compound & space group & case & functional & result & observed \\
\hline
Ru$_5$Co & P$\bar{3}$m1 & substitutional Ni on the Co site (Ni$_{Co}$), Ni doping level: 16.7% & PBEsol & a-axis lattice constant 2.673 Å; lattice parameter c 25.01 Å; mean dopant-site bond length (CN = 12) 2.608 Å; atomic volume change ΔΩ/Ω$_0$ 0.051 % & - \\
Mg3Si2 & P4/mbm & As substituting for Si, 1 in 16 & r²SCAN & a-axis lattice constant 6.876 Å; lattice parameter c 4.035 Å; mean dopant–nearest-neighbour distance 2.397 Å; atomic volume change ΔΩ/Ω$_0$ 0.219 % & - \\
BaNbNiAs$_2$ & I$\bar{4}$m2 & substitutional Bi on the As site (Bi$_{As}$), 1 of 10 replaced & r²SCAN & a-axis lattice constant 4.056 Å; lattice parameter c 13.85 Å; mean dopant-site bond length (CN = 4) 2.745 Å; atomic volume change ΔΩ/Ω$_0$ 2.443 % & - \\
MgZrCo$_4$ & F$\bar{4}$3m & substitutional Sn on the Mg site (Sn$_{Mg}$), 1 of 4 replaced & r²SCAN & a-axis lattice constant 6.885 Å; mean dopant-site bond length (CN = 16) 2.913 Å; atomic volume change ΔΩ/Ω$_0$ 0.638 % & - \\
Ag$_8$Zn$_4$Sn$_4$S$_4$Te$_{11}$I & P1 & - & r²SCAN & a-axis lattice constant 8.800 Å; cell length b 11.51 Å; lattice parameter c 11.52 Å & - \\
Fe2PtPdSi2 & P4mm & Mn substituting for Fe, 1 in 8 & r²SCAN & a-axis lattice constant 3.552 Å; lattice parameter c 6.237 Å; mean dopant-site bond length (CN = 8) 2.479 Å; atomic volume change ΔΩ/Ω$_0$ 0.586 % & - \\
molybdenum diphosphide (MoP$_2$) & Cmc2$_1$ & - & r²SCAN & a-axis lattice constant 3.162 Å; cell length b 11.20 Å; lattice parameter c 5.001 Å & a = 3.13, b = 11.12 Å (single crystal, single-crystal X-ray diffraction, on the paper's own axes) \\
Al$_2$GeSe & I$\bar{4}$2d & - & r²SCAN & a-axis lattice constant 5.718 Å; lattice parameter c 11.57 Å & - \\
1T-NbSe2 & P-3m1 & - & r2SCAN+D3(BJ) & a-axis lattice constant 3.482 Å; lattice parameter c 6.255 Å; D$_{calc}$ 6.342 g/cm^3; mean distance to the closest neighbouring atom 2.599 Å; mean nearest-neighbour (NN) distance of selenium for a coordination number of 3 2.599 Å & a = 3.53, c = 6.29 Å (1T); NbSe2 (P63/mmc): density = 6.28 g/cm³ \\
Mg$_2$Pd$_4$In$_3$ & P$\bar{3}$m1 & - & r²SCAN & a-axis lattice constant 4.570 Å; lattice parameter c 8.686 Å; D$_{calc}$ 8.655 g/cm^3; mean distance to the closest neighbouring atom 2.739 Å; minimum atomic pair distance r$_{min}$ 2.720 Å & - \\
ZrNb$_2$WN$_4$ & P3m1 & - & r²SCAN & a-axis lattice constant 2.977 Å; lattice parameter c 11.28 Å; D$_{calc}$ 9.919 g/cm^3; mean distance to the closest neighbouring atom 2.181 Å; minimum atomic pair distance r$_{min}$ 2.126 Å & - \\
Y4SbBi3 & P2/c & As substituting for Bi (site 3 of 3), 1 in 12 & r²SCAN & a-axis lattice constant 7.675 Å; cell length b 8.855 Å; lattice parameter c 7.670 Å; mean dopant-site bond length (CN = 6) 3.021 Å; atomic volume change ΔΩ/Ω$_0$ -1.409 % & - \\